Calculated properties

Within DFT-PBE, Pb5SSe4 in Immm is found to have a unit cell dimension a of 4.365 Å, a unit-cell parameter b of 6.182 Å, a length of lattice vector c of 21.84 Å, a mass density of 7.800 g/cc, an average nearest-neighbor distance ⟨dNN⟩ of 3.069 Å and a shortest interatomic contact of 3.022 Å. Within BLYP, the (11-20) surface of AlGaMgO4 in R3m (7.9 Å film) is found to have an E_vac − E_VBM of 5.5 eV. Within DFT-PBEsol, the (010) facet of NaLiY2Se4 in C2/m (film 10.1 angstroms in thickness) is found to have a conduction band minimum below the vacuum level of 3.3 eV. A two-dimensional crystal of Sb2Se2Te in R3m (1-layer) was studied in HSE06@PBE, where its computed band-gap energy equals 1.1 eV. V_Cu^× in Mg2AuCu3 in R-3m (in-plane biaxial strain of -0.75%, (0001) orientation (pseudocubic {111}), 24-atom simulation cell, elemental phases as reference) was studied in DFT-PBE, where its energy of formation equals 0.7 eV. Within PBE+D4, AlInSb2 in P-4m2 is found to have a K0 of 49 GPa. Hf_Ac in Ac3In in P6_3/mmc (1 out of 18) was studied in DFT-PBEsol, where its density of states N(E) averaged over approximately EF ± 0.4 eV equals 1.139 states/eV per atom. Within rev-vdW-DF2, a neutral S vacancy (next to 3 W) in WMoS4 in P-6m2 (24-atom cell) is found to have a computed largest energy gap near the Fermi level of 0.481 eV and a computed E_gap (HOMO-LUMO) of 0.481 eV. In the lab, undoped WMoS4 (alloy, P63/mmc) shows a band gap of 1.4 eV (photoluminescence at ambient conditions). ZrTiN2 in P4/mmm was studied in DFT (LDA), where its density of states N(E) averaged over approximately EF ± 0.4 eV equals 0.400 states/eV per atom. The (10-10) surface of wurtzite AlN in P63mc (8.1 Å film) was studied in hybrid DFT (HSE06), where its computed band-gap energy equals 3.7 eV. Experiment gives bulk AlN (2H, P63mc) a band gap of 6.2 eV (direct). A neutral Ga vacancy in InGaTe2 in R-3m (28-atom cell, from the pure elements) was studied in DFT (r2SCAN), where its energy of formation equals -0.1 eV. H_i^× in In6PAs5 in P3m1 (relative to the pure elements, supercell of 36 atoms) was studied in optB88-vdW (remark: doubtful: it includes the strain energy of another functional's geometry), where its energy of formation equals 1.6 eV. Within DFT (LDA), a two-dimensional crystal of arsenic(III) telluride (As2Te3) in C2/m (3-layer stack) is found to have a conduction band minimum below the vacuum level of 4.5 eV. Sc substituting for Ta in a sheet of TaS2 (under +4% of biaxial strain in its plane, 1 in 12) was studied in DFT-PBE, where its unit cell dimension a equals 3.475 Å, its thickness between the outermost atoms equals 3.074 Å, its mean dopant–neighbour distance over the 6 closest atoms equals 2.640 Å and its relative change in area per atom equals 0.000 %. Within PBE+D3(BJ), a neutral Cl vacancy in ZrPCl in P3m1 (under +0.8% of biaxial strain in the (0001) plane, 27-atom cell) is found to have a computed E_gap (HOMO-LUMO) of 0.000 eV. The (001) facet of rock salt barium monoxide in Fm-3m (film 8.4 angstroms in thickness) was studied in DFT (r2SCAN), where its surface energy equals 0.4 J m⁻².